r2SCAN meta-GGA predicts that MnFe2Si (space group Fm-3m) has a unit-cell parameter a of 5.551 angstrom, a crystallographic density D_x of 7.562 g/cm³ and a mean nearest-neighbor separation of 2.404 angstrom. Experiment gives it a = 5.663 Å (L2_1 full Heusler, 300 K, powder XRD).
r2SCAN meta-GGA gives α-Zn3P2 (under 5 GPa pressure) a unit-cell parameter a of 7.885 angstrom, a lattice constant c of 11.08 angstrom, a crystallographic density D_x of 4.976 g/cm³, a mean nearest-neighbor separation of 2.313 angstrom, a shortest bond length from Zn to its first coordination sphere of 2.292 angstrom and a distance from zinc to the furthest atom in its first coordination sphere of 2.518 angstrom. When Zn3P2 (P42/nmc) at ambient pressure is measured, the density is 4.55 g/cm³ (288 to 298 K). When Zn3P2 (tetragonal, P42/nmc) at ambient pressure is measured, a = 8.097, c = 11.45 Å.
r2SCAN meta-GGA predicts that Pb3Ti2SnO9 (space group Cm) (uniaxial strain ε = -3% along [001]) has a unit-cell parameter a of 10.02 angstrom, a b-axis length of 5.679 angstrom, a lattice constant c of 6.735 angstrom, a crystallographic density D_x of 8.490 g/cm³, a mean nearest-neighbor separation of 2.033 angstrom and a shortest bond length from Sn to its first coordination sphere of 2.000 angstrom.
r2SCAN meta-GGA gives BaOsGeO6 (space group P312) a unit-cell parameter a of 5.178 angstrom, a lattice constant c of 5.615 angstrom, a crystallographic density D_x of 6.319 g/cm³ and a mean nearest-neighbor separation of 1.998 angstrom.
r2SCAN meta-GGA predicts that Ti2CoCuAl4 (space group R-3m) has a unit-cell parameter a of 4.333 angstrom, a lattice constant c of 20.72 angstrom, a crystallographic density D_x of 4.822 g/cm³ and a mean nearest-neighbor separation of 2.515 angstrom.
r2SCAN meta-GGA predicts that TaGa2O4 (space group Imma) has a unit-cell parameter a of 6.067 angstrom, a b-axis length of 7.178 angstrom, a lattice constant c of 9.015 angstrom, a crystallographic density D_x of 6.503 g/cm³ and a mean nearest-neighbor separation of 2.063 angstrom.
r2SCAN+rVV10 predicts that SnTe2 (space group P6_3mc) has a unit-cell parameter a of 4.158 angstrom, a lattice constant c of 12.79 angstrom, a crystallographic density D_x of 6.488 g/cm³, a mean nearest-neighbor separation of 2.969 angstrom, a shortest bond length from Sn to its first coordination sphere of 2.965 angstrom and a distance from tin to the furthest atom in its first coordination sphere of 2.977 angstrom.
DFT (PBE) predicts that Ca3Sc2Ni13 (space group R-3m) has a unit-cell parameter a of 4.933 angstrom and a lattice constant c of 36.23 angstrom.
r2SCAN meta-GGA gives Hf2Ni4ZnGa (space group P-3m1) a unit-cell parameter a of 4.037 angstrom, a lattice constant c of 7.943 angstrom, a crystallographic density D_x of 10.77 g/cm³ and a mean nearest-neighbor separation of 2.487 angstrom.
r2SCAN meta-GGA predicts that Ti3Ga (space group I4/mmm) (+2% biaxial strain in the (001) plane) has a unit-cell parameter a of 3.977 angstrom, a lattice constant c of 8.396 angstrom, a crystallographic density D_x of 5.335 g/cm³, a mean nearest-neighbor separation of 2.812 angstrom, a shortest bond length from Ti to its first coordination sphere of 2.812 angstrom and a distance from titanium to the furthest atom in its first coordination sphere of 2.891 angstrom.
DFT (PBEsol) gives DyCo3B2 (space group P6/mmm) a unit-cell parameter a of 4.930 angstrom, a lattice constant c of 2.968 angstrom, a crystallographic density D_x of 9.596 g/cm³ and a mean nearest-neighbor separation of 2.188 angstrom. Measurements on DyCo3B2 (P6/mmm) find a = 5.028 Å (298 K).
r2SCAN meta-GGA gives Ge2Sb2Se5 (space group Cm) (+0.5% uniaxial strain along [100]) a unit-cell parameter a of 12.79 angstrom and a b-axis length of 5.706 angstrom.
HSE06+D3 predicts that C6H4N2O (space group P21/c) (at 2 GPa) has a unit-cell parameter a of 7.552 angstrom, a b-axis length of 5.840 angstrom, a lattice constant c of 11.07 angstrom, a crystallographic density D_x of 1.634 g/cm³, a mean nearest-neighbor separation of 1.146 angstrom and a shortest bond length from O to its first coordination sphere of 1.285 angstrom. Measurements on C6H4N2O (P21/c) find a = 7.874, b = 6.058, c = 11.628 Å (single crystal, 295 K, single-crystal X-ray diffraction, on the paper's own axes).
HSE06 hybrid DFT predicts that ordered SrCaSi0.5Ge0.5 (space group Imma) ((001) plane strained biaxially by -1.5%) has a unit-cell parameter a of 6.893 angstrom, a b-axis length of 6.892 angstrom, a lattice constant c of 15.74 angstrom, a crystallographic density D_x of 3.164 g/cm³, a mean nearest-neighbor separation of 3.082 angstrom and a shortest bond length from Ge to its first coordination sphere of 3.051 angstrom.
r2SCAN meta-GGA predicts that Cd3ZnHg2O6 (space group C2/m) (C2/m order with 67% unlike pairs) has a unit-cell parameter a of 5.881 angstrom, a b-axis length of 10.38 angstrom, a lattice constant c of 5.706 angstrom, a crystallographic density D_x of 8.610 g/cm³ and a mean nearest-neighbor separation of 2.053 angstrom.
DFT (PBEsol) gives SmAg2Ge2 (space group I4/mmm) a unit-cell parameter a of 4.283 angstrom, a lattice constant c of 10.81 angstrom, a crystallographic density D_x of 8.564 g/cm³, a mean nearest-neighbor separation of 2.663 angstrom, a shortest bond length from Ag to its first coordination sphere of 2.612 angstrom and a distance from silver to the furthest atom in its first coordination sphere of 2.612 angstrom. Measurements on SmAg2Ge2 (I4/mmm) find a = 4.231, c = 11.055 Å (single crystal, 295 K, single-crystal X-ray diffraction).
r2SCAN meta-GGA predicts that Pd8Cu (space group I4/mmm) has a unit-cell parameter a of 8.232 angstrom, a lattice constant c of 3.873 angstrom, a crystallographic density D_x of 11.58 g/cm³ and a mean nearest-neighbor separation of 2.702 angstrom.
DFT (PBEsol) gives MnNi5 (space group P-62m) ((0001) plane strained biaxially by -2.25%) a unit-cell parameter a of 4.187 angstrom, a lattice constant c of 4.079 angstrom, a crystallographic density D_x of 9.340 g/cm³, a mean nearest-neighbor separation of 2.408 angstrom, a shortest bond length from Ni to its first coordination sphere of 2.398 angstrom and a distance from nickel to the furthest atom in its first coordination sphere of 2.485 angstrom.
r2SCAN meta-GGA gives Rb2PbCd2Se4 (space group C2/m) (under 2 GPa pressure) a unit-cell parameter a of 16.25 angstrom, a b-axis length of 4.332 angstrom, a lattice constant c of 8.022 angstrom, a crystallographic density D_x of 5.730 g/cm³, a mean nearest-neighbor separation of 2.845 angstrom and a shortest bond length from Cd to its first coordination sphere of 2.570 angstrom.
r2SCAN meta-GGA predicts that VCd12 (space group Im-3) has a unit-cell parameter a of 8.283 angstrom, a crystallographic density D_x of 8.182 g/cm³ and a mean nearest-neighbor separation of 2.987 angstrom.
r2SCAN meta-GGA predicts that RuCu3Al8 (space group C222) has a unit-cell parameter a of 4.901 angstrom, a b-axis length of 8.437 angstrom, a lattice constant c of 8.543 angstrom, a crystallographic density D_x of 4.772 g/cm³ and a mean nearest-neighbor separation of 2.514 angstrom.
HSE06 hybrid DFT predicts that Pb6S2SeTe3 (space group Pmmm) has a unit-cell parameter a of 4.451 angstrom, a b-axis length of 6.324 angstrom, a lattice constant c of 13.36 angstrom, a crystallographic density D_x of 7.811 g/cm³, a mean nearest-neighbor separation of 3.133 angstrom and a shortest bond length from Pb to its first coordination sphere of 3.105 angstrom.
r2SCAN meta-GGA gives ordered InP0.25Sb0.75 (space group R3m) (uniaxial strain ε = -2.25% along [0001]) a unit-cell parameter a of 4.549 angstrom, a lattice constant c of 43.39 angstrom, a crystallographic density D_x of 5.481 g/cm³, a mean nearest-neighbor separation of 2.720 angstrom, a shortest bond length from P to its first coordination sphere of 2.544 angstrom and a distance from phosphorus to the furthest atom in its first coordination sphere of 2.705 angstrom.
r2SCAN meta-GGA predicts that Ti2NbCo6Ni3 (space group R3m) ((11-20) plane strained biaxially by -1%) has a unit-cell parameter a of 5.047 angstrom, a lattice constant c of 18.25 angstrom, a crystallographic density D_x of 8.807 g/cm³, a mean nearest-neighbor separation of 2.429 angstrom, a shortest bond length from Ti to its first coordination sphere of 2.461 angstrom and a distance from titanium to the furthest atom in its first coordination sphere of 2.585 angstrom.
r2SCAN meta-GGA gives BaPd2Sb2 (space group C2/m) (under 3 GPa pressure) (remark: doubtful: a label or description may not fit the structure that was computed) a unit-cell parameter a of 6.601 angstrom, a b-axis length of 6.595 angstrom and a lattice constant c of 11.46 angstrom.
r2SCAN+D3(BJ) predicts that C6H16ClIN2Zn (space group C2/c) (under 3 GPa pressure) has a unit-cell parameter a of 21.50 angstrom, a b-axis length of 6.822 angstrom, a lattice constant c of 14.10 angstrom, a crystallographic density D_x of 2.361 g/cm³, a mean nearest-neighbor separation of 1.245 angstrom and a shortest bond length from Zn to its first coordination sphere of 2.053 angstrom.
DFT (PBEsol) predicts that InGaZnO4 (space group R3m) has a unit-cell parameter a of 3.318 angstrom, a lattice constant c of 25.80 angstrom, a crystallographic density D_x of 6.359 g/cm³ and a mean nearest-neighbor separation of 1.985 angstrom. Experiment gives InGaZnO4 (amorphous) a density of 5.9 g/cm³ (film, X-ray reflectivity).
r2SCAN meta-GGA predicts that W4Ru3Ir (space group Fmm2) has a unit-cell parameter a of 5.606 angstrom, a b-axis length of 8.881 angstrom, a lattice constant c of 9.533 angstrom, a crystallographic density D_x of 17.22 g/cm³ and a mean nearest-neighbor separation of 2.699 angstrom.
r2SCAN meta-GGA gives CaBe2Ge2-type YIr2Si2 (uniaxial strain ε = -2.4% along [001]) a unit-cell parameter a of 4.147 angstrom, a lattice constant c of 9.590 angstrom, a crystallographic density D_x of 10.66 g/cm³, a mean nearest-neighbor separation of 2.522 angstrom, a shortest bond length from Si to its first coordination sphere of 2.327 angstrom and a distance from silicon to the furthest atom in its first coordination sphere of 2.422 angstrom. When unstrained YIr2Si2 (P4/nmm) is measured, a = 4.072, c = 9.72 Å (293 K, diffraction).
r2SCAN meta-GGA gives Li2CaZrAs4 (space group P4mm) ((110) plane strained biaxially by +0.75%) a unit-cell parameter a of 3.803 angstrom, a lattice constant c of 10.67 angstrom, a crystallographic density D_x of 4.790 g/cm³, a mean nearest-neighbor separation of 2.684 angstrom, a shortest bond length from Ca to its first coordination sphere of 2.996 angstrom and a distance from calcium to the furthest atom in its first coordination sphere of 3.203 angstrom.
r2SCAN+D3(BJ) gives Mo2SnSe6 (space group Cm) (-0.8% biaxial strain in the (001) plane) a unit-cell parameter a of 12.85 angstrom, a b-axis length of 3.394 angstrom, a lattice constant c of 10.34 angstrom, a crystallographic density D_x of 6.541 g/cm³, a mean nearest-neighbor separation of 2.559 angstrom and a shortest bond length from Mo to its first coordination sphere of 2.492 angstrom.
DFT (PBEsol) predicts that Co2CrGaO6 (space group R3) (+1.6% biaxial strain in the (0001) plane) has a unit-cell parameter a of 4.934 angstrom, a lattice constant c of 12.94 angstrom, a crystallographic density D_x of 6.127 g/cm³, a mean nearest-neighbor separation of 1.919 angstrom, a shortest bond length from Cr to its first coordination sphere of 1.942 angstrom and a distance from chromium to the furthest atom in its first coordination sphere of 1.969 angstrom.